{"compound": "Hf3Ta2CrN6", "space_group": "P3m1", "method": "PBEsol+DMFT", "largest lasting moment of a d shell in the paramagnet [μB]": 2.457, "largest instantaneous moment of a d shell [μB]": 2.938}
{"compound": "monoclinic HgCd2S2Te", "space_group": "Cm, #8", "system": "under an applied pressure of 3 GPa", "method": "HSE06", "longest distance from Hg to its first shell of neighbours [Å]": 2.765, "change in volume [%]": -5.047}
{"compound": "Sc5RhAu4", "space_group": "P4/mmm", "method": "PET-OMat-S (machine-learned potential)", "lowest optical phonon at the zone centre (negative if imaginary) [cm⁻¹]": 37.78}
{"compound": "tetragonal AlZn2NaSe4", "space_group": "I-42m, #121", "method": "r2SCAN", "elastic constant C13 [GPa]": 45.44, "elastic constant C33 [GPa]": 61.23, "elastic constant C44 [GPa]": 25.93, "Poisson's ratio (Hill average)": 0.345, "longitudinal speed of sound in a polycrystal [km/s]": 4.266, "transverse speed of sound in a polycrystal [km/s]": 2.076}
{"compound": "tetragonal RhZnSi2", "space_group": "P4/nmm, #129", "system": "+4.5% [010] uniaxial strain", "method": "HSE06", "volume [Å³ per atom]": 15}
{"compound": "tetragonal zinc orthotitanate", "space_group": "I4/mmm, #139", "method": "HSE03", "calculated band gap [eV]": 1.8, "experimental value": "Zn2TiO4 (cubic inverse spinel, Fd-3m): optical gap = 3.44 eV (direct Tauc plot, phase assigned within multiphase powder, diffuse reflectance Tauc plot)"}
{"compound": "rhombohedral BeHg3Te4", "space_group": "R3m, #160", "method": "r2SCAN", "bulk modulus [GPa]": 43}
{"compound": "PtMn", "space_group": "P4/mmm", "system": "+0.75% uniaxial strain along [100]", "method": "PBEsol", "volume [Å³ per atom]": 14, "experimental value": "unstrained PtMn (P4/mmm): volume = 14.66 Å³/atom (diffraction)"}
{"compound": "Sc2GeO4", "space_group": "R-3m", "method": "LDA", "calculated smallest direct gap [eV]": 2.244}
{"compound": "Hf2NiSi2", "space_group": "C2/m", "method": "r2SCAN", "lattice constant a [Å]": 9.667, "lattice constant b [Å]": 3.854, "lattice constant c [Å]": 9.385, "density [g/cm³]": 10.14, "mean distance to the nearest neighbour [Å]": 2.452, "β of the conventional cell [°]": 117.8}
{"compound": "In3Al2N4As", "space_group": "Imm2", "system": "-0.8% biaxial strain in the (001) plane", "method": "PET-MAD-S 1.6 (machine-learned potential)", "volume [Å³ per atom]": 15}
{"compound": "AuAgF6", "space_group": "P312", "method": "r2SCAN", "energy of formation [eV per atom]": -1.2}
{"compound": "In7AlP8", "space_group": "Amm2", "method": "PET-MAD-S 1.6 (machine-learned potential)", "remark": "without LO-TO splitting", "top optical phonon [cm⁻¹]": 395}
{"compound": "tetragonal Ga2NbTa2", "space_group": "P4/mbm, #127", "method": "LAK", "density of states within about 0.2 eV of the Fermi level [states/eV per atom]": 0.293}
{"compound": "monoclinic Fe2Y4Cd3", "space_group": "P2/m, #10", "system": "keeping the Mg3Y4Fe2 lattice", "method": "r2SCAN", "net moment [μB per atom]": 0.4}
{"compound": "tetragonal MnSrSi", "space_group": "P4/nmm, #129", "method": "SevenNet-0 (machine-learned potential)", "elastic constant C11 [GPa]": 53.56, "elastic constant C12 [GPa]": 1.87, "elastic constant C13 [GPa]": -0.19, "elastic constant C33 [GPa]": -0.30, "elastic constant C44 [GPa]": -0.08}
{"compound": "trigonal ordered Na0.5Li0.5NbS2", "space_group": "P-3m1, #164", "method": "r2SCAN+D3(BJ)", "energy of formation [eV per atom]": -1.6}
{"compound": "monoclinic BiCaSe2Br", "space_group": "C2/m, #12", "system": "+1.5% (001) biaxial strain", "method": "r2SCAN", "calculated smallest direct gap [eV]": 2.022}
{"compound": "orthorhombic CuMn5Ge2", "space_group": "Amm2, #38", "system": "-2% [010] uniaxial strain", "method": "HSE06", "calculated band gap [eV]": 0.0}
{"compound": "rhombohedral La2Te2S", "space_group": "R-3m, #166", "method": "r2SCAN+D3(BJ)", "energy of formation [eV per atom]": -1.9}
{"compound": "TaNbSi3C5", "space_group": "P3m1", "system": "+1% uniaxial strain along [1-100]", "method": "r2SCAN", "lattice constant a [Å]": 3.209, "lattice constant c [Å]": 13.54, "density [g/cm³]": 5.789, "mean distance to the nearest neighbour [Å]": 1.940, "shortest distance from C to its first shell of neighbours [Å]": 1.894, "longest distance from C to its first shell of neighbours [Å]": 2.148}
{"compound": "tetragonal ordered CdGe0.5Si0.5As2", "space_group": "I-42m, #121", "method": "PET-MAD-S 1.6 (machine-learned potential)", "lowest optical phonon at the zone centre (negative if imaginary) [cm⁻¹]": 60.72}
{"compound": "Ti3Ir2NiGa2Si", "space_group": "Amm2", "method": "r2SCAN", "volume [Å³ per atom]": 14}
{"compound": "Ti2ReS3Se3", "space_group": "Cm", "system": "on the lattice of Hf2ReS3Se3", "method": "rVV10", "density of states within about 0.2 eV of the Fermi level [states/eV per atom]": 0.347}